Calculated properties

Task: estimate the SevenNet-l3i5 (machine-learned potential) result for PdAg2Sn (space group Fm-3m).
Answer: enthalpy of formation -0.08 eV atom⁻¹

Q: What does GGA-PBE give for Pt (platinum)?
A: The elastic constant C$_{44}$ is 63.94 GPa.
Experimentally, Pt (Fm-3m) has a C44 of 73.4 GPa (single crystal, 300 K, inelastic X-ray scattering).